Computed values

With DFT-PBE, we obtain for trigonal Ag2BaSe2 [No. 164] a density of 6.210 g/cm³, a mean distance to the nearest neighbour of 2.878 Å, a lattice constant a of 4.584 Å, a lattice constant c of 7.508 Å and a mean distance from the Se site to its 7 nearest neighbours of 2.995 Å.

With rVV10, we obtain for monoclinic Al2Ga2Ca [No. 12] (remark: doubtful) a density of states within about 0.2 eV of the Fermi level of 0.245 states/eV per atom.

Calculations on CdSn3S4 [R-3m] (-3% uniaxial strain along [0001]) with DFT-PBE yield a volume of 23.7 Å³ per atom.

Calculations on hexagonal AlInTi4C2 [No. 187] with DFT-PBE yield a volume of 14.6 Å³ per atom.

With DFT-PBE, we obtain for Ge3Si3N8 [Cc] (+1.5% biaxial strain in the (001) plane, other dimensions held) an energy relative to the unstrained cell of 7.362 meV/atom and a mean in-plane stress, positive in tension of 6.529 GPa.

With DFT (r2SCAN), we obtain for Mg3ZnO4 [Pm-3m] (+2.25% shear strain between [001] and [110]) (remark: doubtful) a hole mass (harmonic mean over directions) of 0.945 m_e.

Calculations on monoclinic Ba2Si3Ge [No. 5] with DFT-PBEsol yield a volume of 25.5 Å³ per atom.

With PBEsol+U, we obtain for cubic TiSiO4 (titanium orthosilicate) [No. 216] a volume of 21.2 Å³ per atom.

With DFT-PBEsol, we obtain for Pb2HfTiO6 [P4mm] (remark: doubtful) a mean electron effective mass of 0.95 electron masses.

Calculations on a freestanding sheet of MoSe2 (molybdenum diselenide) with MS2 yield a lowest optical phonon at the zone centre (negative if imaginary) of 169.4 cm⁻¹.

With rVV10, we obtain for graphite (carbon) [No. 194] a lattice constant a of 2.470 Å, a density of 2.242 g/cm³, a mean distance to the nearest neighbour of 1.426 Å, a shortest distance from C to its first shell of neighbours of 1.426 Å and a longest distance from C to its first shell of neighbours of 1.426 Å. In the lab, it shows a = 2.464, c = 6.711 Å (hexagonal graphite, neutron diffraction) and a density of 3.51 g/cm³ (hexagonal diamond, theoretical density).

With DFT-PBEsol, we obtain for Ti3NbCo8 [P-4m2] (+2% uniaxial strain along [110], other dimensions held) a computed band gap of 0.00 eV.

With RPBE, we obtain for PbHfH6 [C2/m] (on the lattice of CaHfH6) a density of states within about 0.2 eV of the Fermi level of 0.080 states/eV per atom.

Calculations on Mo2Se3Te [P3m1] (+1.2% biaxial strain in the (0001) plane) with GW (G₀W₀@LDA) yield a computed band gap of 0.87 eV. In experiments on Mo2Se3Te (alloy, P63/mmc), the optical gap is 1.42 eV (1 layer, photoluminescence peak).

With GFN1-xTB (tight binding), we obtain for monoclinic Sn5Ge3Si2 [No. 8] a bulk modulus of 67 GPa.

With DFT-PBE, we obtain for Nb5Co4P4 [I4/m] a net magnetic moment of 0.00 μB per atom.